DFT results

With rSCAN, we obtain for ZrGe (space group Fm-3m) a volume of 20.4 Å³ per atom.
With DFT-LDA, we obtain for ordered Al2Sn0.5Si0.5Se (space group I-4) a volume of 24.3 Å³ per atom.
Calculations on stannite Cu2ZnSiTe4 with r2SCANh yield a volume of 26.5 Å³ per atom.
Calculations on Y2Ag2Ga (space group Cmmm) with r2SCAN meta-GGA yield a volume of 22.3 Å³ per atom.
With DFT (PBEsol), we obtain for Sc2InN3 (space group P-3m1) (at 2 GPa) a volume of 11.5 Å³ per atom.
Calculations on SrLiAuGeS2Se2 (space group P1) with AM05 yield a volume of 23.8 Å³ per atom.
With SevenNet-l3i5 (machine-learned potential), we obtain for NaLuSb2O6 (space group R3) a volume of 14.5 Å³ per atom.
With HSE06 hybrid DFT, we obtain for WRu2 (space group P-1) a volume of 14.3 Å³ per atom.
Calculations on KN3 (space group P4/mmm) with DFT-LDA yield a volume of 15.3 Å³ per atom. When KN3 (I4/mcm) is measured, the volume is 16.62 Å³/atom (diffraction).
With r2SCAN meta-GGA, we obtain for ordered HgS0.25Te0.75 (space group P3m1) a volume of 33.1 Å³ per atom.
Calculations on SrMg2P2 (space group P-3m1) with PET-OMAD-S (machine-learned potential) yield a volume of 22.7 Å³ per atom.
With DFT-LDA, we obtain for Sc3IrGaAl2Ge2 (space group Amm2) a volume of 16.6 Å³ per atom.
Calculations on Zn6In2N (space group Fm-3m) with AM05 yield a volume of 15.5 Å³ per atom.
Calculations on Zn4HgO5 (space group I4/m) with DFT-LDA yield a volume of 10.2 Å³ per atom.
With DFT (PBEsol), we obtain for ordered Sc0.2Ga0.4Al0.4N (space group R3m) a volume of 11.6 Å³ per atom.
Calculations on La4S2TeSeH4 (space group C2/m) with r2SCAN meta-GGA yield a volume of 19.8 Å³ per atom.
With r2SCAN meta-GGA, we obtain for FeAl (space group Imma) (at 4 GPa) (remark: doubtful: the cells may differ in a second way, such as a distortion that only some of them made, so their differences needn't come from the stated change) a volume of 12.5 Å³ per atom. In experiments on FeAl (Pm-3m) at ambient pressure, the volume is 12.32 Å³/atom (diffraction).
Calculations on Ti3Ru (space group Cmcm) with BEEF-vdW yield a volume of 15.7 Å³ per atom.
With AM05, we obtain for alpha-Mg (-1.2% uniaxial strain along [11-20]) a volume of 22.4 Å³ per atom. Measurements on unstrained Mg (P63/mmc) find a volume of 23.24 Å³/atom (diffraction).
With r2SCAN meta-GGA, we obtain for ordered Sn0.5Si0.5 (space group Amm2) a volume of 27.2 Å³ per atom.
With r2SCAN meta-GGA, we obtain for Zr2PdSb3 (space group P-4m2) a volume of 22.5 Å³ per atom.
Calculations on Mg2YSi2 (space group P4/mmm) (-0.8% biaxial strain in the (001) plane) with mBEEF yield a volume of 19.6 Å³ per atom.
Calculations on LiMg2AlO4 (space group I-42m) with AM05 yield a volume of 11.2 Å³ per atom.
Calculations on Hf3SnS8 (space group P2) with MACE-MPA-0 (machine-learned potential) yield a volume of 22.0 Å³ per atom.
With SCAN+rVV10, we obtain for ordered Sn0.5Ge0.5S0.5Se0.5 (space group R3m) (at 0.5 GPa) a volume of 23.6 Å³ per atom.
Calculations on LaY2HfO (space group P4/mmm) with SevenNet-0 (machine-learned potential) (remark: doubtful: it relaxed to a cell whose proportions differ from the given one's by over 8%) yield a volume of 25.1 Å³ per atom.
With r2SCAN meta-GGA, we obtain for rocksalt LiF (+1.6% biaxial strain in the (110) plane) a volume of 8.1 Å³ per atom. Experiment gives unstrained LiF (Fm-3m) a volume of 8.17 Å³/atom (diffraction).
Calculations on ZnIn2Te2Se2 (space group C2) with DFT-LDA yield a volume of 29.1 Å³ per atom.
With HSE06 hybrid DFT, we obtain for Hg3BeSe2Te2 (space group R3m) a volume of 29.2 Å³ per atom.
With GFN1-xTB (tight binding), we obtain for ZrS3 (space group P21/m) (remark: doubtful: it relaxed to a cell whose proportions differ from the given one's by over 8%) a volume of 18.9 Å³ per atom.
Calculations on Z-phase TaCrN with DFT (PBEsol) yield a volume of 10.9 Å³ per atom.
With PET-MAD-S 1.6 (machine-learned potential), we obtain for MgCd2S2Se (space group Imm2) a volume of 25.6 Å³ per atom.